Simulation summary

wurtzite SiGe (P63mc) by DFT-r2SCAN → Debye temperature from elastic wave velocities 475.2 K
Al3PAs2 (Imm2) by PET-MAD-S 1.6 (machine-learned potential) → Debye temperature from elastic wave velocities 423.3 K
Ni by RPBE → Debye temperature from elastic wave velocities 479.8 K [experiment: Debye temperature 450 K (face-centered cubic, calorimetric, low-temperature specific heat)]
SnGeO4 (Cmmm) by DFT-PBEsol → Debye temperature from elastic wave velocities 602.0 K
CrZnSSe (Cm) by MACE-MPA-0 (machine-learned potential) (remark: not the ground state; doubtful) → Debye temperature from elastic wave velocities 250.2 K
Ga2AlSb3 (I-4m2) by DFT (LDA) → Debye temperature from elastic wave velocities 270.4 K
bct Sn (I4/mmm) by WC → Debye temperature from elastic wave velocities 155.0 K [experiment: Sn (I41/amd): Debye temperature 199 K (calorimetric, limit T to 0 K)]
cubic CrN by DFT-PBE (remark: not the ground state) → Debye temperature from elastic wave velocities 651.5 K
Mg4Zn3O7 (R-3m), 43% unlike-species pairs, R-3m ordering by rigid-ion Morse (force field) → Debye temperature from elastic wave velocities 711.4 K
MgB2ZrO6 (R-3) by DFT-PBEsol → Debye temperature from elastic wave velocities 686.0 K
In2AlP3 (P3m1) by DFT-PBEsol → Debye temperature from elastic wave velocities 342.0 K
rock-salt GaP (Fm-3m) by GFN1-xTB (tight binding) → Debye temperature from elastic wave velocities 354.0 K [experiment: GaP (zincblende, F-43m): Debye temperature 460 K (0 K)]
InAlPAs (P3m1) by PBE+D3 → Debye temperature from elastic wave velocities 323.0 K
CrC (Fm-3m) by DFT-PBE → Debye temperature from elastic wave velocities 690.0 K
HfTaO4 (P21/c) by MACE-MPA-0 (machine-learned potential) → Debye temperature from elastic wave velocities 373.1 K
delta-WN by DFT-PBE → Debye temperature from elastic wave velocities 490.8 K
ScInGa2O6 (R3) by DFT-PBE → Debye temperature from elastic wave velocities 528.6 K
Ge3Si7 (Imm2) by PET-OMAD-S (machine-learned potential) → Debye temperature from elastic wave velocities 454.3 K
SnGe2Si2 (Cm) by GFN1-xTB (tight binding) → Debye temperature from elastic wave velocities 312.1 K
Heusler ZrCo2Sn (Fm-3m) by DFT-r2SCAN → Debye temperature from elastic wave velocities 418.2 K
SnTi3S8 (P-4) by GFN1-xTB (tight binding) (remark: doubtful: it relaxed to a cell whose proportions differ from the given one's by over 8%) → Debye temperature from elastic wave velocities 165.3 K
marcasite-type RuAs2 (Pnnm) by DFT-r2SCAN → Debye temperature from elastic wave velocities 488.7 K
GaBAs2 (P-4m2) by DFT-PBEsol → Debye temperature from elastic wave velocities 446.3 K
In2GaP2As (I-4m2) by DFT-r2SCAN → Debye temperature from elastic wave velocities 314.1 K